DFT results

1. MoGeO2 (C2/m), -3% biaxial strain in the (010) plane: DFT (LDA) (remark: without LO-TO splitting) highest zone-center phonon 653 cm-1
2. chalcopyrite AgGaS2 (I-42d), +0.75% uniaxial strain along [001]: DFT (PBEsol) (remark: without LO-TO splitting) highest zone-center phonon 351 cm-1 [expt.: unstrained AgGaS2 (I-42d): highest zone-centre phonon 368.3 cm⁻¹ (E(TO) mode)]
3. HgSc2Se4 (mercury scandium selenide) (#111): B1WC (remark: without LO-TO splitting) highest zone-center phonon 293 cm-1
4. LiSeAsS (#6): PET-OMAD-S (machine-learned potential) (remark: without LO-TO splitting) highest zone-center phonon 395 cm-1
5. Li2SrTiO4 (I-42m), on the lattice of Li2BaTiO4: PBEsol+D3(BJ) (remark: without LO-TO splitting) highest zone-center phonon 700 cm-1
6. LaInSe2 (lanthanum indium selenide) (#38): DFT (LDA) (remark: without LO-TO splitting) highest zone-center phonon 199 cm-1
7. FeSi2 (iron disilicide) (#123), -2.4% equibiaxial strain in (001): DFT (r2SCAN) (remark: without LO-TO splitting) highest zone-center phonon 560 cm-1
8. Zn-Ni-In compound ZnNi2In (#25), lattice fixed to that of ZnPt2In: DFT (PBEsol) (remark: without LO-TO splitting) highest zone-center phonon 159 cm-1
9. Ta-Cr-Ti-Mn compound Ta2CrTiMn2 (#12): PET-OMat-S (machine-learned potential) (remark: without LO-TO splitting) highest zone-center phonon 410 cm-1
10. SrHfF6 (strontium hafnium fluoride) (#166), lattice fixed to that of SrTiF6: DFT (PBEsol) (remark: without LO-TO splitting) highest zone-center phonon 660 cm-1
11. VFeB2 (vanadium iron boride) (#38), at 10 gigapascals: DFT (PBEsol) (remark: without LO-TO splitting) highest zone-center phonon 855 cm-1
12. Cd2ZnS3 (cadmium zinc sulfide) (#36): DFT (PBEsol) (remark: without LO-TO splitting) highest zone-center phonon 319 cm-1
13. NaRhTe2 (sodium rhodium telluride) (#164): PET-OMat-S (machine-learned potential) (remark: without LO-TO splitting) highest zone-center phonon 196 cm-1
14. Mo-Ni-Al compound MoNiAl2 (#225), +3% equibiaxial strain in (001): EAM (force field) (remark: without LO-TO splitting) highest zone-center phonon 270 cm-1
15. Ga4AlN2As3 (#160), +1% equibiaxial strain in (0001): PET-OMat-S (machine-learned potential) (remark: without LO-TO splitting) highest zone-center phonon 663 cm-1
16. LaFe2P2 (I4/mmm), at 6 GPa: hybrid DFT (HSE06) (remark: without LO-TO splitting) highest zone-center phonon 439 cm-1
17. copper molybdate-III, -3% equibiaxial strain in (010): DFT (r2SCAN) (remark: not the ground state; without LO-TO splitting) highest zone-center phonon 886 cm-1
18. HgSe (P3221), -2.25% uniaxial strain along [1-100]: DFT (r2SCAN) (remark: without LO-TO splitting) highest zone-center phonon 226 cm-1 [expt.: unstrained HgSe (F-43m): highest zone-centre phonon 132 cm⁻¹ (far-infrared reflectivity)]
19. hcp silver (#194), [0001], [11-20] shear strain component = +2.25%: HSE12s (remark: without LO-TO splitting) highest zone-center phonon 158 cm-1
20. PtNiGeSi (#25), at 2.5 gigapascals: DFT (PBEsol) (remark: without LO-TO splitting) highest zone-center phonon 395 cm-1
21. zinc metagermanate ilmenite, -2.4% equibiaxial strain in (0001): DFT (r2SCAN) (remark: without LO-TO splitting) highest zone-center phonon 737 cm-1
22. NiSi2 (Fm-3m), +2.25% biaxial strain in the (110) plane: DFT (LDA) (remark: without LO-TO splitting) highest zone-center phonon 346 cm-1
23. Ti5Ge (titanium germanide) (#65), lattice fixed to that of Ti5Sn: DFT (PBEsol) (remark: without LO-TO splitting) highest zone-center phonon 255 cm-1
24. Zr4S5Se3 (#6): r2SCAN+rVV10 (remark: without LO-TO splitting) highest zone-center phonon 333 cm-1